DFT results

DFT (r2SCAN) gives the Mg-Pd-Al compound Mg2PdAl3 [R-3m, rhombohedral] an interband ε2 (0.5 eV) of 50, an interband ε2 (0.75 eV) of 60, an interband ε2 (1 eV) of 66, an interband ε2 (1.25 eV) of 41, an interband ε2 (1.5 eV) of 30 and an interband ε2 (2 eV) of 23.
DFT (r2SCAN) gives FeNiPt2 [Pmmm] a net magnetic moment of 1.23 μB/atom.
DFT (r2SCAN) predicts that the La-Pd-Au compound La2PdAu3 [Pmm2, orthorhombic] has an electrons per atom (filled shells, Au 5d) of 9.6 and a band centre from the Fermi level (filled shells, Au 5d) of -4.78 eV.
r²SCAN+rVV10 gives the Ca-La-Bi compound CaLa2Bi9 [P4/mmm, tetragonal] a states at the Fermi level of 0.53 per eV per atom.
r²SCAN+rVV10 predicts that Sr4GeP4 [P42/nmc] has a quadrupole coupling size (Ge) of 1.46 MHz, a highest NQR line (Ge) of 0.244 MHz, a field gradient Vzz (P) of 9.29 ×10²¹ V/m² and a field gradient's asymmetry (P) of 0.36.
DFT (r2SCAN) gives SrNiRuP2 [I-4m2] a volume of 17.7 Å³/atom.
DFT (r2SCAN) gives AgMo2SbO8 [I-4, tetragonal] a hole mass (in the ab plane) of 1.7 m_e and a hole mass (along c) of 43 m_e.
DFT (r2SCAN) predicts that RbAgGeF6 [P312, trigonal] has an electron mass (in the ab plane) of 0.61 m_e and an electron mass (along c) of 0.76 m_e.
r²SCAN+U predicts that the barium holmium iron oxide BaHoFe2O5 [Pmma, orthorhombic] has an electrons per atom (filled shells, O 2p) of 5.1 and a band centre from the valence band top (filled shells, O 2p) of -3.74 eV.
r²SCAN+rVV10 gives CeBiNSe2 [P4/nmm, tetragonal] a mean electron effective mass of 0.22 m_e.
r²SCAN+rVV10 predicts that Fr6I5Cl [C2/m, monoclinic] has a field gradient Vzz (Cl) of 0.27 ×10²¹ V/m², a field gradient's asymmetry (Cl) of 0.11, a quadrupole coupling size (Cl) of 0.527 MHz and a highest NQR line (Cl) of 0.264 MHz.
r²SCAN shifted to the HSE06 gap gives Gd4B4O11F2 [C2/c] a refractive index at long wavelengths of 1.80, an electronic permittivity of 3.23, a refractive index at 589 nm of 1.81, a birefringence at long wavelengths of 0.031, a birefringence at 589 nm of 0.032 and a Abbe number of 81.
r²SCAN+U gives Mn5(SO3)2(SO4)(OH)4·2H2O [P21/m, monoclinic] a volume of 10.8 Å³/atom. When it is measured, the volume is 10.86 Å³/atom (293 K, diffraction).
DFT (r2SCAN) gives the strontium dysprosium aluminum oxide SrDyAl3O7 [Cmm2, orthorhombic] a mean electron effective mass of 0.46 m_e.
DFT (r2SCAN) predicts that ThAg2 [P6/mmm] has a permittivity at 633 nm (ε1) of -13 and a permittivity at 633 nm (ε2) of 17.
DFT (r2SCAN) gives the Ru-Rh-Pd compound RuRh2Pd2 [P-3m1, trigonal] a mean Bader basin volume (Ru) of 13.2 Å³, a mean Bader basin volume (Rh) of 14.0 Å³ and a mean Bader basin volume (Pd) of 14.8 Å³.